Simulation summary

We ran r²SCAN on cubic caesium lead bromide (No. 221) and found that its volume is 42.0 Å³/atom. Experimentally, CsPbBr3 (Pm-3m) has a volume of 40.45 Å³/atom (diffraction).
We ran PBE on K$_{4}$SnS$_{4}$ (No. 215) and found that its volume is 31.6 Å³/atom.
When SiGe (P3m1) is calculated with MACE-MPA-0 (machine-learned potential), the volume is 21.7 Å³/atom.
When RbCuScN$_{2}$ (No. 115) is calculated with PBE, the volume is 19.0 Å³/atom.
We ran CHGNet 0.3.0 (machine-learned potential) on La3FeAl2O9 (P4/mmm) (-3% uniaxial strain along [001]) and found that its volume is 11.3 Å³/atom.
When InHgAsS3 (Cc) is calculated with PET-MAD-S 1.6 (machine-learned potential), the volume is 25.4 Å³/atom.
We ran r2SCAN+D3(BJ) on cubic antiperovskite Ca$_{3}$SnO and found that its volume is 22.1 Å³/atom. Experiment gives it a volume of 22.59 Å³/atom (diffraction).
We ran PBEsol on CdHg$_{3}$Zn$_{2}$O$_{6}$ (No. 156) (pressure: 12 GPa) and found that its volume is 13.5 Å³/atom.